Calculated properties

At the HSE06 level, tetragonal Ca2OSnSr (#123) shows a mean atomic volume of 24.1 A^3/atom. At the PBEsol level, BaSr5O6 (P-62m) shows a mean atomic volume of 17.1 A^3/atom. At the MACE-MPA-0 (machine-learned potential) level, rhombohedral NOSc2 (#166) (remark: without LO-TO splitting) shows a top zone-centre optical mode of 496 cm⁻¹. Experimentally, HgTe (zinc blende, F-43m) has a highest zone-centre phonon of 116 cm⁻¹ (film, 1.5 K, resonant Raman scattering). At the r²SCAN level, zinc-blende mercury(II) telluride (+2.4% equibiaxial strain in (001), other strain components zero) (remark: without LO-TO splitting) shows a top zone-centre optical mode of 89 cm⁻¹. According to PBEsol, Cs2HgGeSe4 (I-42m) (-2.4% uniaxial strain along [110]) has a frequency of the lowest Γ-point optical mode (negative values denote imaginary frequencies) of 34.49 cm⁻¹, a ⟨ε∞⟩ of 5.969 and a long-wavelength index of refraction (isotropic average) of 2.443. In experiments on unstrained PbSe (rocksalt, Fm-3m), the smallest direct gap is 0.29 eV (300 K, direct). According to HSE12, rock-salt PbSe (Fm-3m) (+2.4% biaxial strain in the (110) plane) has a computed minimum direct band gap of 0.999 eV, an elastic strain energy of 9.780 meV atom⁻¹ and an average in-plane stress (tensile positive) of 2.157 GPa. According to r²SCAN, monoclinic Ba3CdO8Sn2 (#6) has a mean nearest-neighbour (NN) distance of barium for a coordination number of 7 of 2.736 angstrom and a mean nearest-neighbour (NN) distance of cadmium for a coordination number of 7 of 2.513 angstrom. As measured, MgTiO3 (geikielite (hexagonal), R-3) has a refractive index of 2.19 (mean index). According to N12, LiNbO3-type MgTiO3 (R3c) has a frequency of the lowest Γ-point optical mode (negative values denote imaginary frequencies) of 246.8 cm⁻¹, a ⟨ε∞⟩ of 4.999, a long-wavelength index of refraction (isotropic average) of 2.236 and an extraordinary minus ordinary refractive index of -0.134. At the LDA level, Al4Ge (I4/m) (remark: without LO-TO splitting) shows a top zone-centre optical mode of 283 cm⁻¹. According to PET-MAD-S 1.6 (machine-learned potential), tetragonal Al4As4GaSb (#119) has an E_f of -0.49 eV per atom. According to PBEsol, tetragonal CuNb (#123) has a frequency of the lowest Γ-point optical mode (negative values denote imaginary frequencies) of 181.4 cm⁻¹, a phonon contribution to the basal-plane electrical resistivity at 300 K of 10.64 micro-ohm cm, a phonon-limited electrical resistivity ρc at 300 K of 22.52 micro-ohm cm, an e-ph coupling constant of 0.648 and an electronic mean free path ℓ at 300 K of 4.885 nm. According to mBEEF, trigonal Mg2N2Sr (#164) has a mean atomic volume of 14.3 A^3/atom.